Calculated properties

SCAN predicts that Al3BP4 in Pmm2, orthorhombic has an average volume per atom of 18.0 Å³/atom. PET-OMat-S (machine-learned potential) predicts that Cs3KAu2AsP in Pm, monoclinic ((001) biaxial strain, ε = +2%) has an average volume per atom of 36.9 Å³/atom. AM05 gives NaGeN in P6_3mc, hexagonal an average volume per atom of 14.2 Å³/atom. DFT-PBEsol predicts that Rb4BiAsSb4 in Fmm2, orthorhombic (remark: doubtful: it relaxed to a cell whose proportions differ from the given one's by over 8%) has an average volume per atom of 39.5 Å³/atom. AM05 gives Hf2Ti2O in P4/mmm, tetragonal an average volume per atom of 15.6 Å³/atom. DFT-PBEsol predicts that La2NdYPd4 in Cm has an average volume per atom of 23.4 Å³/atom. DFT (r2SCAN) gives Ti6HfNb2In3 in Cmmm an average volume per atom of 18.7 Å³/atom. hybrid DFT (HSE06) gives In7Sn2 in P-31m, trigonal ((11-20) biaxial strain, ε = -0.8%) an average volume per atom of 26.6 Å³/atom. PET-OMAD-S (machine-learned potential) predicts that TaGa in Cmcm, orthorhombic has an average volume per atom of 16.0 Å³/atom. DFT (LDA) predicts that LaIrNi in Imma, orthorhombic has an average volume per atom of 16.8 Å³/atom. r2SCAN+D3(BJ) gives LaLuO3 in P-6m2, hexagonal an average volume per atom of 19.8 Å³/atom. SevenNet-l3i5 (machine-learned potential) gives FeSi2 in P4/mmm, tetragonal an average volume per atom of 12.5 Å³/atom. Measurements on it find a volume of 12.47 Å³/atom (diffraction). MACE-MPA-0 (machine-learned potential) gives LaMoO4 in C2/c, monoclinic an average volume per atom of 14.2 Å³/atom. r2SCAN+rVV10 gives Pb3Sn2S2Se3 in R3m, rhombohedral an average volume per atom of 27.0 Å³/atom. hybrid DFT (HSE06) gives CaOsPtSi2 in I-4m2, tetragonal an average volume per atom of 16.8 Å³/atom. hybrid DFT (HSE06) predicts that KZnP in P6_3/mmc, hexagonal has an average volume per atom of 24.7 Å³/atom. In the lab, it shows a volume of 24.48 Å³/atom (diffraction). MACE-MPA-0 (machine-learned potential) predicts that PdFeOTe in P4/nmm (remark: doubtful: this method may have relaxed the cell to another structure than the given one) has an average volume per atom of 17.5 Å³/atom. r2SCAN+rVV10 gives PbTiO3 in R3m, rhombohedral an average volume per atom of 12.4 Å³/atom. Measurements on PbTiO3 (P4mm) find a volume of 12.68 Å³/atom (298 K, diffraction). PET-OMAD-S (machine-learned potential) predicts that AlB2-type WB2 in P6/mmm, hexagonal has an average volume per atom of 8.7 Å³/atom. Experiment gives WB2 (P6/mmm) a volume of 8.03 Å³/atom (diffraction). r2SCAN+D3(BJ) gives TeS2 in C2, monoclinic ((100) biaxial strain, ε = +1.2%) an average volume per atom of 27.2 Å³/atom. r2SCAN+rVV10 predicts that LuNi in Pm-3m, cubic has an average volume per atom of 17.3 Å³/atom. DFT-PBEsol gives Cu2HgGeSTe2Se in Cm an average volume per atom of 24.4 Å³/atom. MS0 gives SrAgIn2 in R3m an average volume per atom of 28.4 Å³/atom. DFT (r2SCAN) gives ZnSiS3 in R-3, rhombohedral an average volume per atom of 18.5 Å³/atom.